{"compound": "orthorhombic NiRh2", "space_group": "Immm", "method": "DFT (PBE)", "mean atomic volume [A^3/atom]": 13.1}
{"compound": "Heusler Fe2TiSn", "space_group": "Fm-3m", "method": "DFT (PBE)", "mean atomic volume [A^3/atom]": 13.8, "experiment": "volume = 13.96 Å³/atom (diffraction)"}
{"compound": "K4MgZnSn2", "space_group": "C2/m", "method": "DFT (r2SCAN)", "mean atomic volume [A^3/atom]": 37.0}
{"compound": "rhombohedral PtSnBr6", "space_group": "R3", "method": "rev-vdW-DF2", "mean atomic volume [A^3/atom]": 30.7}
{"compound": "orthorhombic ScCoGe2", "space_group": "Immm", "method": "DFT (r2SCAN)", "mean atomic volume [A^3/atom]": 15.9, "experiment": "ScCoGe2 (Pbam): volume = 15.38 Å³/atom (diffraction)"}
{"compound": "monoclinic K2AgRhF6", "space_group": "Cc", "method": "DFT (r2SCAN)", "mean atomic volume [A^3/atom]": 15.8}
{"compound": "ZnMnS2", "space_group": "P3m1", "method": "r2SCAN+rVV10", "mean atomic volume [A^3/atom]": 20.2}
{"compound": "Ba3Au2Zn2Sb4", "space_group": "P-3m1", "method": "r2SCAN+rVV10", "mean atomic volume [A^3/atom]": 29.9}
{"compound": "cubic VFeIrBe", "space_group": "F-43m", "method": "DFT (r2SCAN)", "mean atomic volume [A^3/atom]": 11.3}
{"compound": "orthorhombic CsNbO3 (cesium metaniobate)", "space_group": "Pbcm", "method": "DFT (r2SCAN)", "mean atomic volume [A^3/atom]": 21.0, "experiment": "CsNbO3 (P21/c): volume = 18.67 Å³/atom (diffraction)"}
{"compound": "trigonal BaI2 (barium diiodide)", "space_group": "P-3m1", "method": "rev-vdW-DF2", "mean atomic volume [A^3/atom]": 50.8, "experiment": "BaI2 (Pnma): volume = 42.18 Å³/atom (diffraction)"}
{"compound": "cubic Ca3SmMgCu", "space_group": "F-43m", "method": "DFT (r2SCAN)", "mean atomic volume [A^3/atom]": 31.3}
{"compound": "LiBaBi", "space_group": "P-62m", "method": "r2SCAN+rVV10", "mean atomic volume [A^3/atom]": 33.5}
{"compound": "cubic Ba2TaWO6", "space_group": "Fm-3m", "method": "DFT (r2SCAN)", "mean atomic volume [A^3/atom]": 13.6}
{"compound": "Rb3InH6", "space_group": "P21/c", "method": "DFT (r2SCAN)", "mean atomic volume [A^3/atom]": 19.3}
{"compound": "cubic Zr4Ir6Ge7", "space_group": "Im-3m", "method": "DFT (PBE)", "mean atomic volume [A^3/atom]": 17.2}